{"compound": "D024 HfPt3", "method": "GGA-PBEsol", "calculated VBM–CBM gap [eV]": 0.0}
{"compound": "Sr2NbSnO6", "space_group": "P4/mmm", "system": "12 GPa", "method": "PET-MAD-S 1.6 (machine-learned potential)", "average volume per atom [A^3/atom]": 13}
{"compound": "Ga3YN4", "space_group": "Cm", "method": "GGA-PBEsol", "calculated minimum direct band gap [eV]": 1.540}
{"compound": "TiSiO4", "space_group": "R-3m", "method": "SevenNet-l3i5 (machine-learned potential)", "formation energy [eV atom⁻¹]": -2.9}
{"compound": "B11 ZrAg", "space_group": "P4/nmm", "method": "r²SCAN", "average volume per atom [A^3/atom]": 20, "experimental value": "volume 19.85 Å³/atom (diffraction)"}
{"compound": "TaW4C5", "space_group": "P-6m2", "method": "MACE-MPA-0 (machine-learned potential)", "lowest Γ-point phonon frequency excluding acoustic modes (imaginary reported as negative) [cm^-1]": 75.27}
{"compound": "InGaS2", "space_group": "P-6m2", "system": "-1.2% uniaxial strain along [0001]", "method": "HSE06@PBE", "calculated VBM–CBM gap [eV]": 1.7}
{"compound": "Sr2TiSnO6", "space_group": "P4/mmm", "system": "8 GPa", "method": "revPBE+U", "calculated VBM–CBM gap [eV]": 3.0}
{"compound": "Pb2SnTiO6", "space_group": "Pmm2", "system": "+4.5% [100]/[010] shear strain", "method": "r²SCAN", "remark": "doubtful", "hole effective mass (harmonic mean over directions) [m₀]": 0.689}
{"compound": "cubic pyrochlore AgSbO3", "method": "GGA-PBE", "incompressibility [GPa]": 123}
{"compound": "InAl3B2N6", "space_group": "P3m1", "method": "GGA-PBE", "calculated VBM–CBM gap [eV]": 1.0}
{"compound": "SnO2", "space_group": "Fddd", "method": "PET-OMAD-S+D3(BJ) (machine-learned potential)", "average volume per atom [A^3/atom]": 22, "experimental value": "SnO2 (P42/mnm): volume 11.91 Å³/atom (diffraction)"}
{"compound": "aragonite-type PbCO3", "system": "(001) plane strained biaxially by +1%", "method": "MACE-MPA-0 (machine-learned potential)", "energy difference ΔE with respect to the unstrained lattice [meV per atom]": 0.531, "⟨σ∥⟩ (tension positive) [GPa]": 0.566}
{"compound": "ordered Sc0.8In0.2N", "space_group": "Immm", "system": "(100) plane strained biaxially by +1.5%", "method": "GGA-PBEsol", "hole effective mass (harmonic mean over directions) [m₀]": 0.493, "energy difference ΔE with respect to the unstrained lattice [meV per atom]": 6.913, "⟨σ∥⟩ (tension positive) [GPa]": 6.535}
{"compound": "hexagonal Ni2In", "space_group": "P63/mmc", "system": "at 1.5 GPa", "method": "GGA-PBEsol", "average volume per atom [A^3/atom]": 13, "experimental value": "Ni2In (P63/mmc) at ambient pressure: volume 13.56 Å³/atom (diffraction)"}
{"compound": "NiAl", "space_group": "R-3m", "method": "PET-OMat-S (machine-learned potential)", "structural energy difference relative to the Amm2 form [meV per atom]": 69.07}
{"compound": "In2GaP2Sb", "space_group": "P3m1", "method": "PET-MAD-S 1.6 (machine-learned potential)", "remark": "without LO-TO splitting", "highest-frequency Γ mode without LO–TO splitting [cm^-1]": 346}
{"compound": "TiMoCN", "space_group": "P3m1", "method": "LDA", "DOS within ~0.2 eV of EF [states/eV per atom]": 0.491, "⟨vF⟩ [10⁵ m/s]": 3.160}
{"compound": "CoTiNi2Ge4", "space_group": "Pm", "system": "(100) plane strained biaxially by +3%", "method": "GGA-PBE", "calculated VBM–CBM gap [eV]": 0.0}
{"compound": "DyHf2Zr", "space_group": "Pmm2", "method": "PET-OMat-S (machine-learned potential)", "lowest Γ-point phonon frequency excluding acoustic modes (imaginary reported as negative) [cm^-1]": 75.07}
{"compound": "SnO", "space_group": "Pmn21", "system": "+0.5% axial strain in the [001] direction", "method": "PET-OMat-S+D3(BJ) (machine-learned potential)", "lowest Γ-point phonon frequency excluding acoustic modes (imaginary reported as negative) [cm^-1]": 97.61}
{"compound": "GeSc2Se2Te2", "space_group": "Pmm2", "system": "(010) plane strained biaxially by -0.75%", "method": "GGA-PBE", "a-axis length [Å]": 5.621, "lattice parameter b [Å]": 5.749, "length of lattice vector c [Å]": 11.44, "ρ_calc [g/cm3]": 5.171, "average nearest-neighbor distance [Å]": 2.746, "smallest first-neighbour distance of tellurium [Å]": 2.810}
{"compound": "Ge4NH4Cl", "system": "two-dimensional (2D) nanosheet", "method": "HSE06@PBE", "remark": "doubtful", "E_vac − E_VBM [eV]": 5.1}
{"compound": "Co2NiRh2CuAl6", "space_group": "Pmm2", "method": "MACE-MPA-0 (machine-learned potential)", "average volume per atom [A^3/atom]": 13}